Calculated properties

According to PBE, ReHfBa2O6 [No. 123] (shear strain of +2.25% between the [110] and [001] directions) has an electronic DOS in a window of about ±0.2 eV centered on the Fermi energy of 0.269 states/eV per atom, a strain energy E_s of 1.707 meV per atom and a τ of 1.812 GPa.
At the r2SCAN level, V3ZrSi2Ge2 [No. 6] shows an electronic DOS in a window of about ±0.2 eV centered on the Fermi energy of 0.762 states/eV per atom.
According to r2SCAN, BiSbS3 [C2] (+3.6% biaxial strain in the (100) plane) has a harmonic mean of the directional hole effective masses of 1.143 m₀.
According to r2SCAN, Pb2SiSe4 [No. 14] (+3% uniaxial strain parallel to [001]) has a unit-cell parameter a of 8.570 angstrom, a lattice constant b of 7.255 angstrom, a lattice parameter c of 14.24 angstrom, a mass per unit volume of 5.970 g/cm3, an average nearest-neighbor distance ⟨d_NN⟩ of 2.460 angstrom and a shortest bond length from Se to its first coordination sphere of 2.272 angstrom. Experiment gives Pb2SiSe4 (P21/c) a = 8.567, b = 7.074, c = 13.616 Å (diffraction, on the paper's own axes).
At the PBEsol level, TiHf3O8 [No. 121] (P = 4 GPa) shows a cell volume per atom of 10.6 Å³ per atom.
At the r2SCAN+rVV10 level, ReSTe [P-6m2] shows an electronic DOS in a window of about ±0.2 eV centered on the Fermi energy of 0.844 states/eV per atom.
At the MS2 level, ZrTa3C4 [No. 65] shows an enthalpy of formation of -0.69 eV per atom.
According to r2SCAN, SnZrGeSi3N8 [No. 160] (+1.2% uniaxial strain parallel to [0001]) has a cell volume per atom of 10.4 Å³ per atom.
According to PBE, InP3O9 [Cc] (+1.6% biaxial strain in the (001) plane) has a strain energy E_s of 2.045 meV per atom and an average in-plane stress (σ_xx + σ_yy)/2 (tensile > 0) of 1.784 GPa.
At the LDA level, VHfN2 [No. 123] shows an electronic DOS in a window of about ±0.2 eV centered on the Fermi energy of 0.732 states/eV per atom and a Fermi-surface average of v_F of 4.391 10⁵ m/s.
At the r2SCAN+D3(BJ) level, ZrSn2S5Se [P3m1] shows a calculated VBM–CBM gap of 1.00 eV.
At the PBEsol level, GeWO5 [No. 25] (constrained to the SnWO5 lattice) (remark: doubtful) shows an electronic DOS in a window of about ±0.4 eV centered on the Fermi energy of 0.139 states/eV per atom.
According to PET-OMAD-S (machine-learned potential), ZnCdO2 [No. 156] (-1.2% (0001) biaxial strain) (remark: without LO-TO splitting) has a maximum zone-center phonon frequency (no LO-TO splitting) of 539 cm-1.
According to PBEsol, AlIn3As4 [No. 8] (-0.5% (001) biaxial strain) has a first-shell In bond distance (max.) of 2.654 angstrom and an ε_zz (z normal to the (001) plane) of 0.462 %.
According to rev-vdW-DF2, orthorhombic palladium monosilicide has an electronic DOS in a window of about ±0.2 eV centered on the Fermi energy of 0.286 states/eV per atom.
At the PBEsol level, Ti2SnBaO7 [No. 74] shows a cell volume per atom of 12.3 Å³ per atom.
According to WC, SnGeSi [No. 74] (remark: doubtful: it includes the strain energy of another functional's geometry) has an enthalpy of formation of 0.11 eV per atom.
According to HSE06@PBE, MgB2ZrO6 [R-3] (-2.25% biaxial strain in the (0001) plane) has a calculated VBM–CBM gap of 6.53 eV.
At the PBEsol level, cubic cesium thallium trichloride [No. 225] shows an enthalpy of formation of -1.59 eV per atom.
At the vdW-DF-cx level, MoHf5C4 [No. 164] (P = 4 GPa) shows an electronic DOS in a window of about ±0.2 eV centered on the Fermi energy of 0.369 states/eV per atom.
At the LDA level, Al3GaAs4 [No. 6] (shear strain of +2.25% between the [001] and [100] directions) shows a calculated VBM–CBM gap of 0.86 eV. Experiment gives unstrained Ga0.25Al0.75As (alloy, F-43m) a band gap of 2.0 eV (300 K, indirect, Schottky barrier photoresponse).
According to PET-OMAD-S (machine-learned potential), HfWS4 [No. 65] has a minimum optical phonon frequency ω_min at the Γ point (imaginary modes negative) of 51.55 cm-1.
At the PW91 level, a two-dimensional crystal of Co2AsI (constrained to the Fe2AsI lattice) shows an electronic DOS in a window of about ±0.2 eV centered on the Fermi energy of 1.010 states/eV per atom.
At the MACE-MPA-0 (machine-learned potential) level, shandite-type Pb2Rh3S2 (-2% (0001) biaxial strain) shows a strain energy E_s of 8.983 meV per atom and an average in-plane stress (σ_xx + σ_yy)/2 (tensile > 0) of -3.900 GPa.